Calculated properties

- ordered Sc0.5In0.5N (P4/mmm): MACE-MPA-0+D3(BJ) (machine-learned potential) atomic volume 12.0 Å³ per atom
- K3NaTeSeO6 (P3): PBEsol atomic volume 17.7 Å³ per atom
- Al5Ag (C2/m): PET-MAD-S 1.6 (machine-learned potential) atomic volume 16.1 Å³ per atom
- PdFe (P63/mmc): MEAM (force field) atomic volume 13.6 Å³ per atom
- Si2GeC (P-4m2): SCAN atomic volume 15.0 Å³ per atom
- Ni12Ge2AlSi (I4/mmm): PBE atomic volume 11.3 Å³ per atom
- ordered SrTe0.25Se0.75 (Pm-3m): PET-OMAD-S (machine-learned potential) atomic volume 31.4 Å³ per atom
- corundum-type Ga2O3: PBEsol atomic volume 9.7 Å³ per atom; vs experiment: Ga2O3 (C2/m): volume = 10.44 Å³/atom (273 K, diffraction)